Simulation summary

Task: estimate the MS0 result for Mn3CoAl4 [P4/mmm].
Answer: net magnetic moment μ 0.96 μB per atom

Q: What does PET-OMat-S (machine-learned potential) give for Nb4LiAlC2 [P-6m2]?
A: The polycrystalline shear modulus in the Voigt-Reuss-Hill approximation is 55.06 GPa, the Hill-averaged Young's modulus is 136.6 GPa, the elastic constant C11 is 236.4 GPa, the elastic constant C12 is 54.13 GPa, the elastic constant C13 is 41.12 GPa and the elastic constant C33 is 105.8 GPa.

Q: What does DFT (LDA) give for tetragonal carbon bisulfide [No. 136] (at 1.5 GPa)?
A: The mean atomic volume is 20.3 Å³ per atom.

Task: estimate the DFT (PBEsol) result for RbAlS2 [P42/m].
Answer: harmonic mean of the directional hole effective masses 1.487 m₀, polycrystalline shear modulus in the Voigt-Reuss-Hill approximation 4.93 GPa, Hill-averaged Young's modulus 12.67 GPa, median optical transition energy 7.070 eV and relative total energy (Immm phase taken as zero) 10.97 meV/atom

Q: What does rSCAN give for cubic RuCrNb2 [No. 225]?
A: The density of electronic states g(E) within roughly 0.2 eV on either side of the Fermi level is 0.431 states/eV per atom.

Q: What does vdW-DF3-opt2 give for WPtS3Se [P3m1]?
A: The theoretical E_gap is 0.00 eV.

Task: estimate the DFT (PBEsol) result for tetragonal Au2VTa5 [No. 115].
Answer: formation energy per atom -0.06 eV per atom

Task: estimate the DFT (PBEsol) result for Pb2CdZnSe4 [Pm] (at 2 GPa).
Answer: mean atomic volume 28.5 Å³ per atom

Task: estimate the DFT (PBEsol) result for monoclinic PuGe2 [No. 15].
Answer: mean atomic volume 20.5 Å³ per atom
Experimentally, PuGe2 (I41/amd) has a volume of 19.36 Å³/atom (diffraction).

Task: estimate the DFT (r2SCAN) result for hexagonal GaNi2Na [No. 194].
Answer: wavenumber of the lowest-lying optical phonon at the Brillouin zone centre (negative if imaginary) 26.75 cm^-1

Q: What does hybrid DFT (HSE06) give for tetragonal ZrPb2O4 [No. 139]?
A: The calculated density is 8.631 g/cm^3, the mean nearest-neighbour (NN) spacing is 2.159 Å, the unit cell dimension a is 4.141 Å, the unit-cell edge length c is 12.78 Å and the average distance from the Pb site to its 9 nearest neighbors is 2.824 Å.

Task: estimate the vdW-DF-cx result for cubic InLiCs2Cl6 [No. 225].
Answer: mean atomic volume 27.2 Å³ per atom
When InLiCs2Cl6 (R-3m) is measured, the volume is 28.02 Å³/atom (diffraction).